Calculated properties

- Bi2IrO7 in Imma: r2SCAN+rVV10 volume 13.8 Å³/atom
- Nb8C in C2/m, #12, no spin: r2SCAN energy of formation -0.17 eV/atom
- SiTeS in I2_12_12_1, #24: r2SCAN+rVV10 bulk modulus 26 GPa
- FeNbO2F4 in C2, #5: r2SCAN+U+rVV10 largest atomic moment 4.08 μB, magnetisation 0.00 T, lead of parallel spins over the best other order -123 meV per magnetic atom
- FeSe2 in Pa-3, #205, (2 1 1) surface, no spin: r2SCAN+rVV10 (remark: may be polar) surface energy 1.37 J/m2
- L10 NiPt in P4/mmm: r2SCAN largest atomic moment 0.93 μB, magnetisation 0.54 T, size of the spin polarisation at Fermi level 58 %, lead of parallel spins over the best other order 4 meV per magnetic atom; vs experiment: Ni0.5Pt0.5 (alloy, Fm-3m): ordered moment 0.28 μB (for Ni, magnetic diffuse neutron scattering); NiPt (disordered, Fm-3m): saturation moment per atom 0.25 μB (disordered, vibrating sample magnetometer)
- SmPtGeBr7 in P-1, #2: r2SCAN+rVV10 density 5.07 g/cm³, energy above competing phases 50 meV/atom
- LiCa4La6V6O26 in P-3, #147: r2SCAN density 4.67 g/cm³, energy above competing phases 80 meV/atom, cohesive energy 6.32 eV/atom, states at Fermi level 0.36 per eV per atom
- Zn2Al2O5 in Pmc2_1, #26: r2SCAN energy of formation -2.55 eV/atom
- In2SiO5 in P-1, #2: r2SCAN net moment 0.00 μB/atom
- Cu2Co3O5 in P3m1, #156: r2SCAN shear modulus 68 GPa, Young's modulus 181 GPa
- Ni3(PO4)2 in P2_1/c, #14: r2SCAN+U density 3.93 g/cm³, energy above competing phases 25 meV/atom
- K2Ba2GaGe2 in Cmcm, #63: r2SCAN density 3.50 g/cm³, energy above competing phases 95 meV/atom, cohesive energy 2.73 eV/atom, states at Fermi level 0.49 per eV per atom
- Ga5Ge2 in P2_1/c, #14: r2SCAN net moment 0.00 μB/atom
- Th2Co2In in P4/mbm: r2SCAN energy of formation -0.25 eV/atom
- La2Fe3CoGe4 in C222: PBEsol logarithmic mean energy of the phonons that couple 16.5 meV, product of λ and the phonons' mean square energy 82 meV²
- MnGeSb2 in I-42d, #122: r2SCAN+rVV10 net moment 0.00 μB/atom
- V2OCl4 in P2, #3: r2SCAN+U+rVV10 volume 20.8 Å³/atom
- Ta8Mn7In5 in Pmmm: PBEsol+DMFT at 600 K with a fixed double counting magnetic ions' share of the states at the poorer edge of the gap by DMFT, taken as 0 if there is no gap or a wide band sets it 0.00 %
- SiO2 in I-42d, #122: HSE06 theoretical band gap 7.74 eV; vs experiment: SiO2 (phase not stated): band gap 9.0 eV (300 K)
- NiPd2Ag2 in R-3m, #166: r2SCAN bulk modulus 142 GPa
- In2O3 in P-4m2, #115: r2SCAN+U energy of formation -1.55 eV/atom; vs experiment: In2O3 (Ia-3): formation enthalpy -930.9 kJ/mol (298 K)
- Ti3V2N5 in P63/mmc: r2SCAN energy of formation -1.67 eV/atom
- TcCo2Ru in P3m1, #156: r2SCAN energy of formation 0.12 eV/atom